Task: estimate the HSE result for ScTa2Sn4 in I4/mmm.
Answer: V/N 21.6 Å³ per atom

Task: estimate the r²SCAN result for Hf2N2Se in P63/mmc ((0001) in-plane biaxial strain of -0.8%).
Answer: V/N 14.7 Å³ per atom

Task: estimate the rVV10 result for SnGeSeTe in R3m.
Answer: V/N 29.2 Å³ per atom

Task: estimate the AM05 result for La2YScO6 in P-6m2 (under uniaxial strain of -3% in the [0001] direction).
Answer: V/N 19.1 Å³ per atom

Task: estimate the PET-OMAD-S (machine-learned potential) result for LuNi3Si2 in P6/mmm ((0001) in-plane biaxial strain of +0.5%).
Answer: V/N 13.3 Å³ per atom

Task: estimate the PET-MAD-S 1.6 (machine-learned potential) result for Mo3Te4 in R-3.
Answer: V/N 26.3 Å³ per atom
In the lab, it shows a volume of 24.94 Å³/atom (293 K, diffraction).

Q: What does PET-MAD-S 1.6 (machine-learned potential) give for SrPbZnSb2 in Cmc21?
A: The V/N is 30.6 Å³ per atom.

Q: What does GGA-PBEsol give for ordered Ga0.8Al0.2P in R3m?
A: The V/N is 20.2 Å³ per atom.

Task: estimate the r2SCAN+D3(BJ) result for TaTi2S2Se4 in Cm ((001) in-plane biaxial strain of -1%).
Answer: V/N 20.8 Å³ per atom

Task: estimate the SevenNet-0 (machine-learned potential) result for Sn3SeTe2 in I4/mmm.
Answer: V/N 31.3 Å³ per atom

Task: estimate the PET-OMAD-S (machine-learned potential) result for Pb4SSe2Te in C2/m (-1.5% biaxial strain in the (001) plane).
Answer: V/N 28.4 Å³ per atom

Q: What does HSE give for AuCuBi2O2Se2 in P-4m2?
A: The V/N is 18.1 Å³ per atom.

Q: What does r²SCAN give for Li2TiF6 in P42/mnm (+0.8% biaxial strain in the (100) plane)?
A: The V/N is 10.5 Å³ per atom.
Experimentally, unstrained Li2TiF6 (P42/mnm) has a volume of 10.64 Å³/atom (diffraction).

Task: estimate the r²SCAN result for ZrTiNi2Ge2 in Pmn21.
Answer: V/N 14.7 Å³ per atom

Q: What does r2SCAN+D3(BJ) give for C2F3N in P21/c (1.5 GPa)?
A: The V/N is 12.7 Å³ per atom.

Task: estimate the r²SCAN result for RhNi2Cu2Al5 in P4mm (+1% biaxial strain in the (001) plane).
Answer: V/N 12.6 Å³ per atom

Q: What does GGA-PBEsol give for BaSrCa2Te8 in P422?
A: The V/N is 32.6 Å³ per atom.

Task: estimate the GGA-PBEsol result for Nb3HfO8 in Pmmm.
Answer: V/N 11.9 Å³ per atom

Task: estimate the r²SCAN result for Mg2Ni3Si in R-3m (under uniaxial strain of -3% in the [0001] direction).
Answer: V/N 12.7 Å³ per atom

Q: What does MACE-MPA-0 (machine-learned potential) give for CsSmO2 in R-3m?
A: The V/N is 20.1 Å³ per atom.
When CsSmO2 (P63/mmc) is measured, the volume is 19.49 Å³/atom (diffraction).

Task: estimate the r2SCAN+rVV10 result for Sn4TiSe8Te2 in P3m1.
Answer: V/N 26.8 Å³ per atom

Task: estimate the r²SCAN result for Cu3Ir4 in I4/mmm.
Answer: V/N 13.3 Å³ per atom

Task: estimate the PET-MAD-S 1.6 (machine-learned potential) result for La3S4 in Cmmm.
Answer: V/N 29.5 Å³ per atom
When La3S4 (I-43d) is measured, the volume is 23.76 Å³/atom (diffraction).

Task: estimate the r²SCAN result for Ag2ZrSSe2 in Cmc21.
Answer: V/N 25.5 Å³ per atom